First-principles data

Crystal  Space group  Case  Theory  Calculated band gap E<sub>g</sub> [eV]  experimental value
MnFe3  P4/mmm  +2% biaxial strain in the (100) plane  DFT-PBEsol  0.00  -
GeSiN<sub>2</sub>O  Cm  +2.4% strain along [001], no Poisson relaxation  HSE06@PBE  4.94  -
CoAl5  P2/m  +2% biaxial strain in the (001) plane  revTPSS  0.00  -
WMoSe4  -  sheet  WC  1.55  -
MgCdSn<sub>2</sub>O<sub>6</sub>  R3  +2% (0001) biaxial strain  DFT-PBE  1.48  -
AlB2N3  P-6m2  -  DFT (LDA)  0.00  -
GaAlN2  Cm  +2.4% biaxial strain in the (001) plane, other dimensions held  HSE06@PBE  3.62  -
NbMoSe<sub>2</sub>Te<sub>2</sub>  P3m1  -  rev-vdW-DF2  0.00  -
YTaO4  P-4m2  -  DFT-HSE06  3.88  YTaO4 (P2/c): optical gap = 5.1 eV (at an unstated temperature, from absorption and luminescence, on a powder)
ScAlN<sub>2</sub>  Pna2<sub>1</sub>  -2.25% (100) biaxial strain  optB88-vdW  2.23  -
CsRbGe<sub>2</sub>Cl<sub>6</sub>  Pm  -  DFT-HSE06  4.66  -
Sb3AsSe3  R3m  +2.4% uniaxial strain along [1-100]  DFT-HSE06  1.37  -